Calculated properties

CoNi₂Pt₃Si₆ (space group P4mm) by AM05 => density of states within about 0.4 eV of the Fermi level 0.278 states/eV per atom
LaNiPt₄ (space group P-31m), iridium incorporated on the platinum sublattice (Ir(Pt)) (6-fold site), site fraction 1/24 by r2SCAN meta-GGA => density of states within about 0.4 eV of the Fermi level 0.713 states/eV per atom
Sc4GeAs2Se (space group P2/m), Ti substituting for Sc (next to 3 As, 1 Ge and 2 Se), 12.5% Ti by r2SCAN meta-GGA => density of states within about 0.4 eV of the Fermi level 0.288 states/eV per atom
Pd₂Si₂U (space group Fmmm), platinum incorporated on the palladium sublattice (Pt(Pd)), site fraction 1/12 by BEEF-vdW => density of states within about 0.4 eV of the Fermi level 1.330 states/eV per atom, net spin moment of the cell 0.000 μB, largest spin moment on one atom 2.153 μB
CaNi4O8 (space group R-3m) by DFT-LDA => density of states within about 0.4 eV of the Fermi level 0.666 states/eV per atom, spin polarisation near the Fermi level 31.97 %, largest spin moment on one atom 1.029 μB
Cr₇V (space group Cmmm) by optPBE-vdW => density of states within about 0.4 eV of the Fermi level 0.669 states/eV per atom
AgGaLaSc (space group F-43m), neutral silver vacancy defect (v(Ag)), simulation box of 32 atoms by HSE06 hybrid DFT => density of states within about 0.4 eV of the Fermi level 0.587 states/eV per atom
Ge₈NbTi₃ (space group C222) by r2SCAN meta-GGA => density of states within about 0.4 eV of the Fermi level 0.310 states/eV per atom
P₄Ru₆Sc (space group P-6m2), neutral phosphorus vacancy defect (v(P)) (9-fold site), simulation box of 33 atoms by r2SCAN+SOC => density of states within about 0.4 eV of the Fermi level 0.616 states/eV per atom
Pt2Au4GaSn5 (space group P1), close pair by DFT (PBEsol) => density of states within about 0.4 eV of the Fermi level 0.386 states/eV per atom, interaction energy of the pair (negative for attraction) -0.086 eV
Ta2W3C5 (space group Cm), Mo substituting for W (site 2 of 2), 1 in 9 by r2SCAN+SOC => density of states within about 0.4 eV of the Fermi level 0.478 states/eV per atom
Hf₅Ru₆Sn (space group Immm), neutral boron in an interstitial position (Bᵢ), simulation box of 24 atoms by r2SCAN+rVV10 => density of states within about 0.4 eV of the Fermi level 0.286 states/eV per atom
AlAu₂La₂ (space group P4/mbm), neutral aluminum vacancy defect (v(Al)), simulation box of 30 atoms by r2SCAN+SOC => density of states within about 0.4 eV of the Fermi level 0.675 states/eV per atom
CrO₂Sn (space group P6₃/mmc) by r2SCAN+rVV10 (remark: doubtful) => density of states within about 0.4 eV of the Fermi level 0.125 states/eV per atom
Pd12In3Sn (space group P4/mmm) by r2SCAN meta-GGA => density of states within about 0.4 eV of the Fermi level 0.670 states/eV per atom
Sc4PtAu3 (space group Pmmm), neutral Pt vacancy, 32-atom cell by DFT (PBEsol) => density of states within about 0.4 eV of the Fermi level 0.803 states/eV per atom
C₃Ta₂TiV₃ (space group P3m1), manganese incorporated on the vanadium sublattice (Mn(V)) (site 1 of 3), site fraction 1/12 by rMS-RPBEl => density of states within about 0.4 eV of the Fermi level 0.558 states/eV per atom, spin polarisation near the Fermi level -4.90 %, net spin moment of the cell 1.931 μB, largest spin moment on one atom 2.393 μB
Ca₄Sr₃ (space group I4/mmm), neutral calcium vacancy defect (v(Ca)) (next to 8 Ca and 6 Sr), simulation box of 35 atoms by HISS => density of states within about 0.4 eV of the Fermi level 1.017 states/eV per atom
Cr3Si-type PtTi₃, iridium incorporated on the platinum sublattice (Ir(Pt)), 25% Ir substitution by HSE06 hybrid DFT => density of states within about 0.4 eV of the Fermi level 0.886 states/eV per atom
AlRh₂Ta (space group I4/mmm) by r2SCAN meta-GGA => density of states within about 0.4 eV of the Fermi level 0.410 states/eV per atom
Y3Pd2In3 (space group P31m) by HSEsol => density of states within about 0.4 eV of the Fermi level 0.490 states/eV per atom
AlB₂Mn₂ (space group P4/mbm) by MS0 => density of states within about 0.4 eV of the Fermi level 0.319 states/eV per atom, spin polarisation near the Fermi level 61.81 %, largest spin moment on one atom 0.552 μB [measured: AlB2Mn2 (Cmmm): ordered moment = 0.71 μB (for Mn, 1.6 K, neutron powder diffraction)]
PtTe (space group R-3m), P substituting for Pt, 1 in 14 by r2SCAN+rVV10 => density of states within about 0.4 eV of the Fermi level 0.461 states/eV per atom
Al₃LaPt₄ (space group R-3m), tin incorporated on the aluminum sublattice (Sn(Al)) (8-fold site), site fraction 1/21 by SOGGA => density of states within about 0.4 eV of the Fermi level 0.312 states/eV per atom